Task: estimate the WC result for ZrTi₃N₄ (C2/m) (+1.5% uniaxial strain along [001], other dimensions held).
Answer: density of states within about 0.2 eV of the Fermi level 0.408 states/eV per atom, energy relative to the unstrained cell 3.301 meV/atom and uniaxial stress, positive in tension 6.825 GPa

Task: estimate the GGA-PBE result for HfReS2Te2 (Imm2) (-1% biaxial strain in the (001) plane).
Answer: longest distance from Hf to its first shell of neighbours 2.468 Å and strain normal to the (001) plane 1.022 %

Task: estimate the r²SCAN result for Pb2ZrTiO6 (Amm2) (-1% uniaxial strain along [100]).
Answer: computed band gap 2.61 eV

Task: estimate the MACE-MPA-0 (machine-learned potential) result for TaNbO₄ (P2₁/c).
Answer: volume 12.1 Å³/atom

Task: estimate the SevenNet-0 (machine-learned potential) result for WMoCo₆ (P6̄m2).
Answer: elastic constant C44 65.67 GPa

Task: estimate the GGA-PBE result for HfTi₄N₅ (I4/m) (-2.4% uniaxial strain along [100]).
Answer: volume 9.9 Å³/atom

Task: estimate the GGA-PBE result for Ti₃MoSi₄ (Pm) (+2% uniaxial strain along [010]).
Answer: density of states within about 0.2 eV of the Fermi level 0.665 states/eV per atom, energy relative to the unstrained cell 3.024 meV/atom and uniaxial stress, positive in tension 3.119 GPa

Task: estimate the HSE06@PBE result for InGa2AlO6 (R3) (+0.75% biaxial strain in the (0001) plane) (remark: doubtful: the k-points may have missed a band edge, or a crossing of bands).
Answer: computed band gap 3.88 eV

Q: What does r²SCAN give for CGeSi₄ (P3m1)?
A: The energy of formation is 0.35 eV/atom.

Task: estimate the LAK result for a 2D slab of BiSc₅Se₂Te₇.
Answer: hole mass (harmonic mean over directions) 0.370 m_e

Task: estimate the GW (G0W0@PBEsol) result for ZrTiO4 (Cmmm) (+2% biaxial strain in the (001) plane).
Answer: computed band gap 3.44 eV
Experimentally, unstrained ZrTiO4 (alloy, Pbcn) has a band gap of 3.65 eV (diffuse reflectance at room temperature).

Q: What does r²SCAN give for Ti₂V₂Si₃Ge (Pm) (+2.4% uniaxial strain along [100])?
A: The density of states within about 0.2 eV of the Fermi level is 0.632 states/eV per atom, the energy relative to the unstrained cell is 6.432 meV/atom and the uniaxial stress, positive in tension is 5.987 GPa.

Q: What does GGA-PBE give for Sc₃InN₄ (C2/m) (+0.75% biaxial strain in the (001) plane)?
A: The lattice constant a is 10.76 Å, the lattice constant b is 3.263 Å, the lattice constant c is 5.570 Å, the density is 5.272 g/cm³, the mean distance to the nearest neighbour is 2.244 Å and the shortest distance from N to its first shell of neighbours is 2.216 Å.

Q: What does PET-OMat-S (machine-learned potential) give for In₆Al₂N₇P (Cm)?
A: The volume is 15.7 Å³/atom.

Task: estimate the MEAM (force field) result for Pt₂Al₃ (P3̄m1) (at 12 GPa).
Answer: volume 15.3 Å³/atom

Q: What does GGA-PBEsol give for half-Heusler MgNiBi (at 2 GPa)?
A: The density of states within about 0.2 eV of the Fermi level is 0.466 states/eV per atom and the mean Fermi velocity is 7.003 10⁵ m/s.

Q: What does EAM (force field) give for MoFePt₂ (Pmmm)?
A: The shear modulus (Hill average) is 58.75 GPa, the Young's modulus (Hill average) is 161.7 GPa, the Poisson's ratio (Hill average) is 0.376, the longitudinal speed of sound in a polycrystal is 4.337 km/s, the transverse speed of sound in a polycrystal is 1.930 km/s and the elastic Debye temperature is 267.4 K.

Task: estimate the GFN1-xTB (tight binding) result for hexagonal GaP.
Answer: volume 22.5 Å³/atom
Experiment gives GaP (F-43m) a volume of 20.24 Å³/atom (diffraction).

Task: estimate the GGA-PBEsol result for Pb₂AlBiO₆ (Fm3̄m).
Answer: volume 12.7 Å³/atom

Task: estimate the GGA-PBEsol result for a sheet of CuAlAsI (remark: doubtful).
Answer: work function 4.24 eV

Q: What does GGA-PBE give for SrPbTi2O6 (Pmm2) (+3.6% uniaxial strain along [010]) (remark: doubtful)?
A: The hole mass (harmonic mean over directions) is 1.458 m_e and the uniaxial stress, positive in tension is 2.513 GPa.

Q: What does GFN1-xTB (tight binding) give for GeSi₂ (P3m1) (-2.4% biaxial strain in the (11-20) plane) (remark: without LO-TO splitting)?
A: The top optical phonon is 463 cm-1.

Task: estimate the GGA-PBE result for Cs₆Cr₂O₅ (Cm).
Answer: volume 27.2 Å³/atom

Task: estimate the GGA-PBE result for MgHg2ZnTe4 (Pmm2).
Answer: mean electron mass 0.04 m_e

Task: estimate the PBE+U result for Gd₃Pd₄Si₄ (Immm).
Answer: largest spin moment on one atom 6.950 μB

Q: What does GGA-PBEsol give for W₆PtCo (Pm3̄)?
A: The energy of formation is 0.08 eV/atom.

Q: What does DFT-LDA give for TaAg₃ (Pm3̄m)?
A: The density of states within about 0.2 eV of the Fermi level is 1.761 states/eV per atom and the mean Fermi velocity is 2.210 10⁵ m/s.

Task: estimate the DFT-LDA result for Ti₃NbAl₂C₂ (P3̄m1) (P-3m1 order with 0% unlike pairs).
Answer: energy of formation -0.72 eV/atom

Task: estimate the PBE0@PBE result for Si3CO8 (C2).
Answer: computed band gap 8.66 eV

Q: What does MACE-MPA-0 (machine-learned potential) give for ZrSi5N8 (Pm)?
A: The lowest optical phonon at the zone centre (negative if imaginary) is 40.10 cm⁻¹.

Task: estimate the GGA-PBEsol result for CsVBr₃ (P6₃/mmc) (spins ferromagnetic).
Answer: energy of formation -1.38 eV/atom

Task: estimate the GGA-PBEsol result for cubic KTaO₃.
Answer: lattice constant a 3.990 Å, density 7.006 g/cm³ and mean distance to the nearest neighbour 2.160 Å
Measurements on it find a = 3.989 Å (perovskite) and a density of 7.015 g/cm³ (cubic, single crystal).